{"formula": "BaSrMg2Si2", "sg": "No. 99", "xc": "PBEsol", "cell volume per atom [Å^3/atom]": 26.3}
{"formula": "In2Ga2P2AsSb", "sg": "No. 81", "case": "m/n superlattice, m = 2, n = 2", "xc": "SevenNet-0 (machine-learned potential)", "cell volume per atom [Å^3/atom]": 26.3}
{"formula": "Ca2Eu2As2O", "sg": "No. 139", "case": "m/n superlattice, m = 1, n = 1", "xc": "HSE12s", "cell volume per atom [Å^3/atom]": 24.3}
{"formula": "WPtAl", "sg": "No. 129", "xc": "PBEsol", "cell volume per atom [Å^3/atom]": 15.1}
{"formula": "fluorite-type NiSi2", "xc": "HSE06", "cell volume per atom [Å^3/atom]": 13.0, "experiment": "volume = 13.17 Å³/atom (diffraction)"}
{"formula": "CaC2-type BaO2", "xc": "MACE-MPA-0 (machine-learned potential)", "cell volume per atom [Å^3/atom]": 17.4, "experiment": "volume = 16.33 Å³/atom (diffraction)"}
{"formula": "Fe2CoPdNi4", "sg": "No. 123", "case": "m/n superlattice, m = 1, n = 1", "xc": "MACE-MPA-0 (machine-learned potential)", "cell volume per atom [Å^3/atom]": 11.9}
{"formula": "TiPtCuAu", "sg": "No. 119", "xc": "EAM (force field)", "remark": "doubtful: it relaxed to a cell whose proportions differ from the given one's by over 8%", "cell volume per atom [Å^3/atom]": 15.2}
{"formula": "MoWGe4", "sg": "Cmme", "case": "2 + 2 superlattice", "xc": "r²SCAN", "cell volume per atom [Å^3/atom]": 15.1}
{"formula": "NaSrSb", "sg": "F-43m", "xc": "HSE06", "cell volume per atom [Å^3/atom]": 37.1}
{"formula": "Pd3Cu2", "sg": "No. 166", "xc": "EAM (force field)", "cell volume per atom [Å^3/atom]": 13.8}
{"formula": "TaWAs2", "sg": "Pmc21", "case": "1 + 1 superlattice", "xc": "HSE06", "cell volume per atom [Å^3/atom]": 16.9}
{"formula": "Ag4InBi", "sg": "No. 216", "xc": "r²SCAN", "cell volume per atom [Å^3/atom]": 20.9}
{"formula": "VWIr4", "sg": "No. 13", "case": "m/n superlattice, m = 2, n = 2", "xc": "r²SCAN", "cell volume per atom [Å^3/atom]": 14.3}
{"formula": "La2ZrTiSiGe", "sg": "No. 16", "case": "m/n superlattice, m = 2, n = 2", "xc": "MACE-MPA-0 (machine-learned potential)", "cell volume per atom [Å^3/atom]": 23.7}
{"formula": "O1-NiO2", "xc": "r²SCAN+rVV10", "cell volume per atom [Å^3/atom]": 9.6}